Calculated properties

With r2SCAN meta-GGA, we obtain for Na2HgBr4 in Cmmm (remark: doubtful) a hole effective mass (harmonic mean over directions) of 1.642 m₀.
Calculations on Mg3Cd3SSe5 in P3m1 with DFT (PBEsol) yield an average electron effective mass of 0.13 m₀.
With HSE06 hybrid DFT, we obtain for Fe5Co2Pt in R3m (+1.5% biaxial strain in the (0001) plane) a magnetic moment of 2.49 μB per atom.
Calculations on TlNO2 in P3121 with optB88-vdW yield an average electron effective mass of 1.12 m₀.
Calculations on SnPbSeTe in P4/nmm with rev-vdW-DF2 yield an average volume per atom of 30.8 Å^3/atom.
With GLLB-SC, we obtain for Li2BeSnSe4 in I-4 (remark: doubtful) an average electron effective mass of 0.37 m₀.
Calculations on B20 cobalt monosilicide in P213 (+3% biaxial strain parallel to (110)) with r2SCAN meta-GGA yield an average volume per atom of 10.9 Å^3/atom.
Calculations on NaSc2SbO6 in R3 (keeping the NaSc2BiO6 lattice) with DFT (PBEsol) yield an average nearest-neighbor distance ⟨dNN⟩ of 2.064 Å and a ⟨d⟩ from the Sb site to its 6 NNs of 2.025 Å.
Measurements on HfGeSe (P4/nmm) find a = 3.69, c = 8.2 Å (diffraction) and a density of 9.8 g/cm³ (tetragonal, X-ray density from lattice parameters). With r2SCAN meta-GGA, we obtain for HfGeSe in P4/nmm a lattice parameter along the a axis of 3.702 Å, a c of 8.195 Å, a ρ of 9.759 g/cc and an average nearest-neighbor distance ⟨dNN⟩ of 2.734 Å.
With PET-OMat-S (machine-learned potential), we obtain for Mg2ScN in R-3m a modulus of rigidity (Hill average) of 27.77 GPa, an E_VRH of 72.21 GPa, an elastic constant C11 of 148.3 GPa, an elastic constant C12 of 38.83 GPa, an elastic constant C13 of 28.14 GPa and an elastic constant C33 of 81.20 GPa.
With r2SCAN+rVV10, we obtain for Sn3MgO4 in Amm2 an average volume per atom of 17.1 Å^3/atom.
With r2SCAN meta-GGA, we obtain for PtAg3 in Pm-3m (remark: doubtful: the k-mesh, or the interpolation on it, may be too coarse) a density of states within about 0.2 eV of the Fermi energy of 0.256 states/eV per atom and a Fermi-surface average of vF of 9.374 10⁵ m/s.